First-principles data

- Al2CS (space group R3m), neutral S-on-C antisite, 28-atom cell: SCAN theoretical widest gap near the Fermi level 1.314 eV, theoretical gap between filled and empty levels 0.000 eV
- WMo3C4 (space group Imm2): PBEsol bulk modulus 382 GPa
- Cd2MgS4Zn (space group P3m1), (11-20) surface, t_film = 6.0 Å: HSE06@PBE theoretical band gap 3.40 eV
- Cd2HgS2Se (space group P3m1), (11-20) surface, t_film = 6.4 Å: HSE06@PBE theoretical band gap 2.11 eV
- Hf2N5Zr3 (space group C2/m), (100) surface, t_film = 13.9 Å: PBEsol surface energy 2.89 J/m²
- Hg5Se2Te3 (space group Cm), gallium on the mercury site (site 5 of 5), 1/15 substitution: PBE lattice constant a 7.973 Å, lattice constant b 4.597 Å, lattice constant c 18.83 Å, mean distance from the doped site to its 4 nearest neighbours 2.697 Å, change in volume per atom -0.449 %
- AlGaIn2P4 (space group P-42m), neutral gallium vacancy defect, supercell of 32 atoms: PBE (remark: doubtful: the moment doesn't fit the electron count, so bands are partly filled on this k-mesh) net spin moment of the cell 1.889 μB, largest spin moment on one atom 0.156 μB
- MoSe3TeW (space group P3m1), neutral tellurium on the tungsten site, supercell of 24 atoms: PBE (remark: doubtful) net spin moment of the cell 0.000 μB, largest spin moment on one atom 0.000 μB
- IrPd2NiGe2 (space group P-4m2), (001) surface, 12.9 Å film: PBE density of states within about 0.2 eV of the Fermi level 0.479 states/eV per atom
- AuPZr4 (space group P4/mcc): PET-OMAD-S (machine-learned potential) lowest optical phonon at the zone centre (negative if imaginary) 57.49 cm⁻¹
- Cu2FI (space group P3m1): PBEsol density 6.130 g/cm³, mean distance to the nearest neighbour 2.218 Å, mean distance from F to its 4 nearest neighbours 2.268 Å
- C6Nb3TaV2 (space group C2/m): r2SCAN density of states within about 0.4 eV of the Fermi level 0.406 states/eV per atom
- BN (space group Fmm2), 2D sheet, 3-layer stack: HSE06@PBE theoretical band gap 5.12 eV; vs experiment: BN (hexagonal, P63/mmc): band gap 5.9 eV (monolayer, 298 K, approximate value)
- AsCd2I (space group P3m1), 2D sheet, 1 layer thick: PBE+D3(BJ) formation energy -0.19 eV per atom
- Ga6TeSe5, neutral Se vacancy (site 3 of 3) in a sheet, 36-atom cell: PBEsol (remark: doubtful) ionization energy 5.33 eV
- Sr2Sc2CAs2 (space group P-6m2), P substituting for C, 1 in 4: r2SCAN substitution energy -3.46 eV
- O6Sr2TiZr (space group I4/m), (100) surface, t_film = 8.3 Å: LDA electron affinity 3.38 eV
- wurtzite InP (space group P63mc): PBE formation energy -0.27 eV per atom; vs experiment: InP (F-43m): formation enthalpy -88.7 kJ/mol (298 K)
- ilmenite-type LiNbO3 (space group R-3), (11-20) surface, t_film = 5.2 Å: HSE06@PBE theoretical band gap 5.65 eV; vs experiment: bulk LiNbO3 (R3c): optical gap 3.7 eV (298 K)
- PtTe (space group R-3m), (11-20) surface, 6.0 Å film: PW91 (remark: doubtful: it includes the strain energy of another functional's geometry) surface energy 0.88 J/m²
- MoS4Ta (space group P-6m2), neutral sulfur vacancy defect (next to 3 Ta), 24-atom cell, chemical potentials of the pure elements: vdW-DF-C09 (remark: doubtful: it includes the strain energy of another functional's geometry) formation energy 3.44 eV
- Al3GaIn2P6 (space group P31m): PBEsol density 3.576 g/cm³, mean distance to the nearest neighbour 2.385 Å, lattice constant a 6.841 Å, lattice constant c 6.486 Å, mean distance from In to its 4 nearest neighbours 2.519 Å, mean distance from Ga to its 4 nearest neighbours 2.341 Å
- Ge4BiSb3Se10 (space group Pm): PET-OMat-S (machine-learned potential) formation energy -0.23 eV per atom
- Ga2LiRu (space group Fm-3m), (110) surface, t_film = 4.3 Å: optB88-vdW theoretical band gap 0.00 eV
- rutile O2Sn (space group P42/mnm), (100) surface, t_film = 4.8 Å: PBEsol electron affinity 6.26 eV; vs experiment: O2Sn (P42/mnm): electron affinity 4.45 eV
- GeNiRuSi (space group P21), gold on the ruthenium site, Au doping level: 25%: r2SCAN lattice constant a 4.726 Å, lattice constant b 4.688 Å, lattice constant c 4.727 Å, mean distance from the doped site to its 13 nearest neighbours 2.742 Å, change in volume per atom 3.116 %
- Mo4S5Te3 (space group P1), neutral sulfur vacancy defect (site 5 of 5), 24-atom cell, chemical potentials of the pure elements: optB88-vdW (remark: doubtful: it includes the strain energy of another functional's geometry) formation energy 3.40 eV
- MoSn2 (space group P6222), neutral tin vacancy defect, supercell of 27 atoms: r2SCAN (remark: doubtful: the moment doesn't fit the electron count, so bands are partly filled on this k-mesh) net spin moment of the cell 1.667 μB, largest spin moment on one atom 0.306 μB
- antifluorite GeMg2, neutral germanium vacancy defect, supercell of 24 atoms: AM05 net spin moment of the cell 0.000 μB, largest spin moment on one atom 0.000 μB
- YIr2Si2 (space group I4/mmm), (100) surface, 6.0 Å film: r2SCAN surface energy 2.25 J/m²
- wurtzite HgS, (10-10) surface, t_film = 7.2 Å: r2SCAN+D4 theoretical smallest direct gap 0.912 eV; vs experiment: bulk HgS (P3221): band gap 2.0 eV
- ε-FeSi, (001) surface, t_film = 6.6 Å: r2SCAN (remark: doubtful: it includes the strain energy of another functional's geometry) surface energy 2.11 J/m²